Computed values

* trigonal Tl2Pt3SnS6 (thallium platinum tin sulfide) (space group P-3m1): DFT (r2SCAN) (remark: without LO-TO splitting) highest zone-center phonon frequency 342 cm-1
* cubic Ge1 O2 (space group I-43m): DFT (r2SCAN) (remark: without LO-TO splitting) highest zone-center phonon frequency 955 cm-1; vs experiment: Ge1 O2 (rutile-type, P42/mnm): highest zone-centre phonon = 873 cm⁻¹ (300 K, micro-Raman spectroscopy)
* trigonal Mg2CdO3 (magnesium cadmium oxide) (space group P-3m1): r2SCAN0 (remark: without LO-TO splitting) highest zone-center phonon frequency 629 cm-1
* MgZn2P2 (space group P-3m1): DFT (r2SCAN) (remark: without LO-TO splitting) highest zone-center phonon frequency 302 cm-1